First-principles data

Formula & Space group & System & Functional & Result & observed \\
\hline
Sn$_{6}$HgAu$_{12}$ & R$\bar{3}$ & - & r2SCAN+rVV10 & width of the hyperbolic range of photon energy 0.00 eV; chroma C* 3; lightness L* 86; redness a* 0.00; yellowness b* 3; least plasma energy over polarisations 3.64 eV & - \\
hcp Li & - & - & r2SCAN & density 0.55 g/cm³; energy above competing phases -1 meV/atom; cohesive energy 1.58 eV/atom; states at Fermi level 0.46 per eV per atom & density 0.544 g/cm³ (hcp, 78 K, X-ray diffraction); Li (Im-3m): cohesive energy 1.67 eV per atom (with the zero-point energy taken out) \\
ordered Sr$_{0.5}$Ca$_{0.5}$Zn & Pmc2$_{1}$ & - & r2SCAN, with independent particles & film's extinction coefficient k at 365 nm 1.68; film's refractive index n at 365 nm 1.10 & - \\
W2BeB & Amm2 & (013) surface & r2SCAN & surface energy 3.6 J/m2 & - \\
MnFe2Sn3 & Cmmm & - & r2SCAN & largest atomic moment 3.24 μB; magnetisation 0.78 T; size of the spin polarisation at Fermi level 14 %; lead of parallel spins over the best other order 9 meV per magnetic atom & - \\
Ga$_{2}$ZnGeN$_{4}$ & I$\bar{4}$2m & - & derived from AMSET without the carriers' screening of phonons (r2SCAN's bands fitted to HSE06's, with spin-orbit coupling), and from the phonons' Boltzmann equation (r2SCAN) & peak figure of merit with holes at 600 K for the lattice scaled from 300 K 0.0247 & - \\
V$_{2}$SrO$_{6}$ & Pnma & - & DD-RSH-CAM with spin-orbit coupling & calculated band gap 5.7 eV & - \\
O3-ScNaO$_{2}$ & - & - & r2SCAN & density 3.56 g/cm³; energy above competing phases -195 meV/atom; cohesive energy 5.81 eV/atom & - \\